First-principles data

crystal; space group; method; remark; result; experiment
PbHg2ZnSe4; Pm; GGA-PBEsol; doubtful: it relaxed to a cell whose proportions differ from the given one's by over 8%; min. optical phonon freq. at Γ (imag. as negative) 13.60 cm^-1; -
wolframite-type magnesium tungsten oxide; P2/c; GGA-PBEsol; -; "min. optical phonon freq. at Γ (imag. as negative) 97.06 cm^-1; average high-frequency dielectric constant 4.416; zero-frequency electronic refractive index (directional average) 2.101"; refractive index 1.988 (at 633 nm, least principal value, prism coupler)
TiSe3 (titanium triselenide); P2_1/m; r2SCAN+D3(BJ); -; min. optical phonon freq. at Γ (imag. as negative) 43.74 cm^-1; -
ScCo3B; Pm-3m; GGA-PBEsol; -; min. optical phonon freq. at Γ (imag. as negative) 122.3 cm^-1; -